formula & space group & case & theory & remark & result & expt. \\
\hline
In$_4$BiSb$_2$Se & No. 121 & - & SevenNet-0 (machine-learned potential) & - & Debye temperature from elastic constants 124.8 K & - \\
Cd$_2$HgS$_2$Te & No. 156 & - & PBEsol & - & mean atomic volume 27.8 Å³/atom & - \\
Sc$_2$Se$_3$ & No. 11 & - & PET-OMat-S (machine-learned potential) & without LO-TO splitting & highest Γ-point phonon frequency 299 cm-1 & - \\
Y$_3$NO$_3$ & No. 166 & - & PET-OMAD-S (machine-learned potential) & - & bulk elastic modulus 80 GPa & - \\
Ti3RuAl2 & P4/mmm & - & MACE-MPA-0 (machine-learned potential) & without LO-TO splitting & highest Γ-point phonon frequency 302 cm-1 & - \\
CdZnPb$_2$As$_4$ & No. 82 & - & HSE06 & - & N(E) within ~0.2 eV of E$_F$ 0.015 states/eV per atom & - \\
IrCu2Al & F-43m & - & MS-PBEl & - & mean atomic volume 12.7 Å³/atom & - \\
Y$_2$GaTe & No. 166 & on the lattice of La2GaTe & PBEsol & - & bulk resistivity at room temperature 60.7 uOhm cm & - \\
rutile-type IrO$_2$ & - & +2% uniaxial strain along [100] & HSE06 & without LO-TO splitting & highest Γ-point phonon frequency 765 cm-1 & unstrained IrO2 (rutile, P42/mnm): highest zone-centre phonon = 752 cm⁻¹ (Raman scattering) \\
ZnAl4Sb4S & R3m & - & r2SCAN & - & lowest zone-center optical phonon frequency (negative if imaginary) 39.73 cm-1 & - \\
AgCl4In & I-4 & under an applied pressure of 6 GPa & PBEsol & - & static relative permittivity 7.0 & - \\
AlBN2 & P-4m2 & at 5 GPa & LDA & - & mean atomic volume 7.8 Å³/atom & - \\
NbTiSi & No. 139 & - & MS0 & - & calculated E$_g$ 0.00 eV & - \\
Rh$_2$CuTi$_3$ & No. 65 & - & HSE06 & - & lowest zone-center optical phonon frequency (negative if imaginary) -61.47 cm-1 & - \\
ZrHfS$_3$Te & No. 156 & -0.5% biaxial strain in the (0001) plane & LDA & - & N(E) within ~0.2 eV of E$_F$ 0.277 states/eV per atom; E$_{strained}$ − E$_{unstrained}$ 0.590 meV per atom; mean biaxial stress (tension positive) -0.727 GPa & - \\
InGaPSb & No. 9 & - & PET-OMat-S (machine-learned potential) & - & enthalpy of formation -0.19 eV/atom & - \\